Calculated properties

Within PET-OMAD-S (machine-learned potential), WNbC in P3m1 (remark: without LO-TO splitting) is found to have a top optical phonon of 643 cm⁻¹.

SnTiO4 in Cmmm was studied in SevenNet-0+D3(BJ) (machine-learned potential) (remark: without LO-TO splitting), where its top optical phonon equals 748 cm⁻¹.

Within GFN1-xTB (tight binding), rock-salt TiN in Fm-3m (-1.5% biaxial strain in the (001) plane) (remark: without LO-TO splitting) is found to have a top optical phonon of 326 cm⁻¹.

Within MACE-MPA-0 (machine-learned potential), an ultrathin sheet of InScSe3 (remark: without LO-TO splitting) is found to have a top optical phonon of 263 cm⁻¹.

Within DFT-r2SCAN, γ''-iron mononitride (under biaxial strain of +1% in the (001) plane) (remark: without LO-TO splitting) is found to have a top optical phonon of 656 cm⁻¹.

Within DFT-r2SCAN, PbGe in F-43m (remark: without LO-TO splitting) is found to have a top optical phonon of 183 cm⁻¹.

An ultrathin sheet of GeBi2Te4 was studied in DFT-PBE (remark: without LO-TO splitting), where its top optical phonon equals 148 cm⁻¹.

A sheet of CdI2 was studied in DFT-PBE (remark: without LO-TO splitting), where its top optical phonon equals 138 cm⁻¹.

Ni7Pd in Pmmm was studied in SevenNet-0 (machine-learned potential) (remark: without LO-TO splitting), where its top optical phonon equals 302 cm⁻¹.

Within EAM (force field), L12 FeNi3 in Pm-3m (external pressure of 5 GPa) (remark: without LO-TO splitting) is found to have a top optical phonon of 468 cm⁻¹.

Within DFT-PBE, an ultrathin sheet of HfSTe (biaxially strained in plane by -0.5%) (remark: without LO-TO splitting) is found to have a top optical phonon of 286 cm⁻¹.

Within PBE+D3(BJ), Sn2S3Se in P3m1 (at 1 GPa) (remark: without LO-TO splitting) is found to have a top optical phonon of 339 cm⁻¹.

cubic ReO3 in Pm-3m was studied in DFT-PBE (remark: without LO-TO splitting), where its top optical phonon equals 688 cm⁻¹.

CaGa2 in P63/mmc (+2% biaxial strain in the (0001) plane, other dimensions held) was studied in DFT-PBEsol (remark: without LO-TO splitting), where its top optical phonon equals 230 cm⁻¹.

Al2LaPbO6 in R32 was studied in PET-OMat-S (machine-learned potential) (remark: without LO-TO splitting), where its top optical phonon equals 699 cm⁻¹.

TaHfC2 in P4/mmm was studied in DFT-PBEsol (remark: without LO-TO splitting), where its top optical phonon equals 644 cm⁻¹.

VTiHfN3 in P-3m1 was studied in PET-OMAD-S (machine-learned potential) (remark: without LO-TO splitting), where its top optical phonon equals 615 cm⁻¹.

Within PBE+D3, SnSSe in P63mc (under biaxial strain of -1.5% in the (0001) plane) (remark: without LO-TO splitting) is found to have a top optical phonon of 323 cm⁻¹.

Sn3Ge3N8 in R3 was studied in PET-OMat-S (machine-learned potential) (remark: without LO-TO splitting), where its top optical phonon equals 780 cm⁻¹.

NbRuO4 in Cmmm was studied in MACE-MPA-0 (machine-learned potential) (remark: without LO-TO splitting), where its top optical phonon equals 608 cm⁻¹.

GeSi3 in P3m1 was studied in PET-OMat-S (machine-learned potential) (remark: without LO-TO splitting), where its top optical phonon equals 483 cm⁻¹. When Si0.75Ge0.25 (diamond-type random alloy, Fd-3m) is measured, the highest zone-centre phonon is 502 cm⁻¹ (film, 300 K, Raman scattering).

SiSn in P63mc (+2% uniaxial strain along [1-100]) was studied in DFT-PBEsol (remark: without LO-TO splitting), where its top optical phonon equals 341 cm⁻¹.

PaOBr3 in C2/m (+2.4% shear strain between [100] and [010]) was studied in CHGNet 0.3.0+D3(BJ) (machine-learned potential) (remark: without LO-TO splitting), where its top optical phonon equals 471 cm⁻¹.

RuNi in P4/mmm (same cell size and shape as NiFe) was studied in DFT-PBEsol (remark: without LO-TO splitting), where its top optical phonon equals 316 cm⁻¹.

Zn2SeS in P-4m2 (+2% biaxial strain in the (001) plane) was studied in SCAN (remark: doubtful; without LO-TO splitting), where its top optical phonon equals 277 cm⁻¹.

Within SevenNet-0 (machine-learned potential), Pd2Si (palladium silicide) in P63/mmc (remark: without LO-TO splitting) is found to have a top optical phonon of 264 cm⁻¹.

wurtzite CdTe in P63mc (+1% biaxial strain in the (0001) plane) was studied in SevenNet-0 (machine-learned potential) (remark: without LO-TO splitting), where its top optical phonon equals 127 cm⁻¹. As measured, unstrained CdTe (F-43m) has a highest zone-centre phonon of 141 cm⁻¹ (Raman scattering).

Within DFT (LDA), Sn2ZnNi in P-3m1 (under biaxial strain of -1% in the (0001) plane) (remark: without LO-TO splitting) is found to have a top optical phonon of 252 cm⁻¹.

Within MACE-MPA-0 (machine-learned potential), ZrSrCO in P3m1 (remark: without LO-TO splitting) is found to have a top optical phonon of 494 cm⁻¹.

Within PET-OMat-S (machine-learned potential), an ultrathin sheet of Bi2MnTe4 (remark: without LO-TO splitting) is found to have a top optical phonon of 142 cm⁻¹.

Within DFT-r2SCAN, Al3P2As in P3m1 (remark: without LO-TO splitting) is found to have a top optical phonon of 443 cm⁻¹.

Within SevenNet-l3i5 (machine-learned potential), Mg2GeSiN4 in Pc (remark: without LO-TO splitting) is found to have a top optical phonon of 842 cm⁻¹.